HSE06 predicts that Mn2IrRu2PtAl2 [P-4m2, No. 115] (on the lattice of Mn2IrCo2PtAl2) has a calculated bandgap energy of 0.00 eV.

LDA gives Sc4BiS3 [I4/mmm, No. 139] (-2% uniaxial strain along [110]) a calculated bandgap energy of 0.00 eV.

PET-MAD-S 1.6+D3(BJ) (machine-learned potential) predicts that C4H5NO4S [P-1, No. 2] has a volume of 9.9 Å³ per atom. In experiments on it, the volume is 10.29 Å³/atom (150 K, diffraction).

r²SCAN gives LaY2ScP4 [P2/m, No. 10] an a of 6.977 angstrom, a b of 4.037 angstrom, a c-axis lattice parameter of 6.989 angstrom, a crystal density of 4.343 g/cm^3 and an average nearest-neighbor distance ⟨d_NN⟩ of 2.824 angstrom.

HSE06 predicts that BeCN2 [I-42d, No. 122] (+1.5% biaxial strain in the (001) plane) has a volume of 9.7 Å³ per atom.

HSE06 predicts that Ba2GeSe4 [P2_1/m, No. 11] (+3% biaxial strain in the (100) plane) has a calculated minimum direct band gap of 2.538 eV.

r²SCAN gives Zn2Cd6S7Se [P3m1] a 50th-percentile optical transition energy of 6.178 eV.

PBEsol+SOC predicts that CrGa [Pm-3m] has a density of states within about 0.4 eV of the Fermi energy of 0.944 states/eV per atom, a largest on-site spin moment of 2.772 μB and a maximum absolute local orbital moment of 0.009 μB.

LDA predicts that NaAlSe2 [I-42d] has a hole effective mass (harmonic mean over directions) of 0.544 m0.

SevenNet-0 (machine-learned potential) gives Sc4AgNi2Zn [R-3m] (remark: without LO-TO splitting) a highest-frequency Γ mode without LO–TO splitting of 195 cm^-1.

HSE12 predicts that CaInNO [Pca21] has a calculated bandgap energy of 2.34 eV.

r²SCAN predicts that Mn2CoSi3 [Cmmm] (+4.5% uniaxial strain along [100]) (remark: doubtful) has an E_strain of 20.23 meV per atom.

LDA gives beta-BaHfP2O8 (remark: doubtful: it includes the strain energy of another functional's geometry) a formation enthalpy of -3.14 eV per atom.

PBEsol predicts that Ti2FeIr2PdZnGa [I212121] (-2.4% uniaxial strain along [100]) has a volume of 13.5 Å³ per atom.

r²SCAN predicts that Mo3Ir2Ni [P-6m2] has a single-crystal elastic constant C33 of 511.5 GPa, a single-crystal elastic constant C44 of 129.8 GPa, a Voigt-Reuss-Hill Poisson ratio ν_VRH of 0.336, a longitudinal acoustic velocity (polycrystalline average) of 5.567 km/s, a transverse wave speed c_T in a polycrystalline solid of 2.767 km/s and a θ_D^el of 381.1 K.

vdW-DF3-opt2 predicts that Ti6RhCu [Cmmm, No. 65] (remark: doubtful: it includes the strain energy of another functional's geometry) has an energy relative to the ordered I4/mmm structure of 9.168 meV per atom.

HSE06 gives gamma-Si3N4 (+1.6% uniaxial strain along [110]) a calculated minimum direct band gap of 4.518 eV, a hole effective mass (harmonic mean over directions) of 0.711 m0, an E_strain of 4.177 meV per atom and a σ (uniaxial, tension positive) of 10.36 GPa. When unstrained Si3N4 (γ, spinel, Fd-3m) is measured, the band gap is 5.05 eV (direct).

PET-OMat-S (machine-learned potential) predicts that Fe5Ni6Ge [Immm, No. 71] has a G_H of 77.75 GPa, an aggregate Young's modulus Y (VRH) of 200.9 GPa, a Voigt-Reuss-Hill Poisson ratio ν_VRH of 0.292, a longitudinal acoustic velocity (polycrystalline average) of 5.554 km/s, a transverse wave speed c_T in a polycrystalline solid of 3.010 km/s and a θ_D^el of 444.9 K.

PBEsol gives Ti4PdCu [P4/mmm, No. 123] a formation enthalpy of -0.29 eV per atom.

AM05 predicts that Ca4RhAl3 [Pmm2] (remark: doubtful: it includes the strain energy of another functional's geometry) has a formation enthalpy of -0.25 eV per atom.

HSE06 gives ZrMoWO8 [Cm, No. 8] (-0.75% uniaxial strain along [010]) an electron band mass of 0.86 m0.

SOGGA gives SrMnNiGe2 [F222, No. 22] (I-4m2 order) a magnetization M of 0.61 μB/atom.

HSE06 gives Pb7SnS6Se2 [P2/m, No. 10] a calculated bandgap energy of 0.54 eV.

PBEsol+SOC predicts that K2BaMnV2O8 [P-3m1, No. 164] has a largest on-site spin moment of 4.391 μB and a maximum absolute local orbital moment of 0.001 μB.